DFT results

Compound & Symmetry & Case & Functional & Remark & Result & experiment \\
\hline
TlBiSeTe & R3m & - & GGA-PBEsol & - & theoretical widest DOS gap near the Fermi level EF 0.262 eV; theoretical HOMO-LUMO energy gap ΔEHL 0.262 eV & - \\
As₂Se₃ & C2/m & neutral selenium vacancy (V_Se) (site 2 of 3), 30-atom cell & r2SCAN+D3(BJ) & - & theoretical widest DOS gap near the Fermi level EF 0.662 eV; theoretical HOMO-LUMO energy gap ΔEHL 0.662 eV & undoped As2Se3 (amorphous): optical gap 1.8 eV (bulk glass) \\
Ge2SiN4 & I-42d & neutral Ge vacancy, 28-atom cell & r²SCAN & - & theoretical widest DOS gap near the Fermi level EF 1.509 eV; theoretical HOMO-LUMO energy gap ΔEHL 0.482 eV & - \\
GeSb₂Se₂Te₂ & - & neutral germanium vacancy (V_Ge) in a sheet, 28-atom cell & LDA & - & theoretical widest DOS gap near the Fermi level EF 0.394 eV; theoretical HOMO-LUMO energy gap ΔEHL 0.394 eV & - \\
defect chalcopyrite CdAl₂S₄ & - & - & r²SCAN & - & theoretical widest DOS gap near the Fermi level EF 3.547 eV; theoretical HOMO-LUMO energy gap ΔEHL 3.547 eV & band gap 4.2 eV (tetragonal, approximate) \\
ScGeBi₃Te₇ & P3m1 & - & HSE06 & - & theoretical widest DOS gap near the Fermi level EF 1.197 eV; theoretical HOMO-LUMO energy gap ΔEHL 1.197 eV & - \\
ordered Mg₀.₅Zn₀.₅Sn₀.₅Ge₀.₅O₃ & R3 & indium dopant on a magnesium site (In_Mg), 1 in 4 & GGA-PBEsol & - & theoretical widest DOS gap near the Fermi level EF 1.895 eV; theoretical HOMO-LUMO energy gap ΔEHL 0.000 eV & - \\
ordered Mg₀.₅Zn₀.₅GeO₃ & Pmc2₁ & - & HSE06@PBE & - & theoretical widest DOS gap near the Fermi level EF 3.809 eV; theoretical HOMO-LUMO energy gap ΔEHL 3.809 eV & - \\
ordered Ge₁.₅Si₁.₅N₄ & Pm & neutral silicon vacancy (V_Si) (site 2 of 3), 42-atom cell & WC & - & theoretical widest DOS gap near the Fermi level EF 2.256 eV; theoretical HOMO-LUMO energy gap ΔEHL 0.112 eV & - \\
rutile MgF₂ & P4₂/mnm & indium dopant on a magnesium site (In_Mg), 1 in 8 & LAK & - & theoretical widest DOS gap near the Fermi level EF 4.891 eV; theoretical HOMO-LUMO energy gap ΔEHL 0.087 eV & undoped MgF2 (P42/mnm): band gap 12.4 eV (reflectance) \\
Sb3GaSe4Te2 & - & Cl substituting for Se (site 3 of 4) in a sheet, 1 in 8 & GGA-PBEsol & - & theoretical widest DOS gap near the Fermi level EF 0.217 eV; theoretical HOMO-LUMO energy gap ΔEHL 0.000 eV & - \\
GaAl5Sb6 & P3m1 & - & LDA & - & theoretical widest DOS gap near the Fermi level EF 0.643 eV; theoretical HOMO-LUMO energy gap ΔEHL 0.643 eV & - \\
ZrSnS2Se2 & P3m1 & In substituting for Sn, 1 in 4 & r2SCAN+D3(BJ) & doubtful & theoretical widest DOS gap near the Fermi level EF 0.810 eV & - \\
indium gallium aluminum phosphide InGa₃Al₃P₇ & Cm & - & PBE+D3 & - & theoretical widest DOS gap near the Fermi level EF 1.532 eV; theoretical HOMO-LUMO energy gap ΔEHL 1.532 eV & - \\
WMoTe4 & P-6m2 & - & GGA-PBE & - & theoretical widest DOS gap near the Fermi level EF 0.737 eV; theoretical HOMO-LUMO energy gap ΔEHL 0.737 eV & - \\
GaAlN2 & P3m1 & - & GGA-PBE & - & theoretical widest DOS gap near the Fermi level EF 2.688 eV; theoretical HOMO-LUMO energy gap ΔEHL 2.688 eV & - \\